Simulation summary

pyrochlore Gd₂Hf₂O₇ | BEEF-vdW | magnetic moment 0.00 μB/atom
Fe7Co2 (P-3m1), (01-12) surface | DFT-r2SCAN | surface energy 2.71 J/m^2
C₃Hf₃NSc (Pm3̄m) | DFT-r2SCAN | magnetic moment 0.00 μB/atom
La₂O₇RhTa(100) slab (Imma) | DFT-r2SCAN | surface energy 1.16 J/m^2
LaOSbZn (P4/nmm) | r²SCAN+rVV10 | shear modulus G 29 GPa | modulus of elasticity 76 GPa
Ag₇CrO₁₂ (F4̄3m) | DFT-r2SCAN | shear modulus G 42 GPa | modulus of elasticity 114 GPa
monoclinic CoSb₂ (P2₁/c) | DFT-r2SCAN | mass per unit volume 8.33 g/cm^3 | formation energy with respect to competing phases 42 meV atom⁻¹ | atomization energy per atom 3.36 eV atom⁻¹ | N(EF) 0.18 per eV per atom [expt.: density = 8.34 g/cm³ (300 K)]
Hf₂N₃Ra (P3̄m1) | DFT-r2SCAN | E_f -1.49 eV atom⁻¹
LaNO₂Zr (Pnma) | DFT-r2SCAN | incompressibility 182 GPa
Cr5O12 (Pbcn) | r²SCAN+U | E_f -1.82 eV atom⁻¹ [expt.: formation enthalpy = -2888.9 kJ/mol (298 K)]
Gd₃InO₆ (R3̄) | DFT-r2SCAN | mass per unit volume 7.53 g/cm^3 | formation energy with respect to competing phases 8 meV atom⁻¹ | atomization energy per atom 6.39 eV atom⁻¹
Al₃F₁₁ (P2₁/c) | DFT-r2SCAN | cell volume per atom 10.9 Å3/atom
Cl₂Sn(101̄2) slab (P3̄m1) | r²SCAN+rVV10 (remark: perhaps lowered by a distortion) | surface energy 0.08 J/m^2
Ir₇Ta(101̄1) slab (P6̄m2) | DFT-r2SCAN | surface energy 2.94 J/m^2
Ta₂Ti (P4₂/mnm) | DFT-r2SCAN | theoretical VBM–CBM gap 0.00 eV
N₂SiSr (P2₁/c) | DFT-HSE06 | theoretical min. direct gap 4.19 eV [expt.: optical gap = 4.2 eV (roughly, at an unstated temperature)]
AlGaMgO₄ (P4₁22) | DFT-r2SCAN | E_f -2.84 eV atom⁻¹
AlGaO₃ (R3̄) | DD-r²SCANH with spin-orbit coupling | offset of the lowest direct gap above the band gap computed with DD-r²SCANH 0.12 eV
BaFeNiCuGe2 (P-6m2) | DFT-r2SCAN | E_f -0.30 eV atom⁻¹
BaO₅Ti₂ (Pnma) | DFT-r2SCAN | E_f -3.29 eV atom⁻¹
B₆Nb₂Ta (P6/mmm) | DFT-r2SCAN | E_f -0.73 eV atom⁻¹
C₂CaO₆Zn (P4̄n2) | an estimate of Ce³⁺'s light (PBEsol ΔSCF and a learned potential's force constants) | estimated Stokes shift for trivalent cerium 0.18 eV | est. emission FWHM per band (Ce³⁺ doublet, 300 K) 186 meV
Cl₅Pb₂Tl (P2₁/c) | r²SCAN+rVV10 | mass per unit volume 6.09 g/cm^3 | formation energy with respect to competing phases -12 meV atom⁻¹ | atomization energy per atom 3.31 eV atom⁻¹
BiHgSr₂(311) slab (P4/mmm) | r²SCAN+rVV10 | surface energy 0.67 J/m^2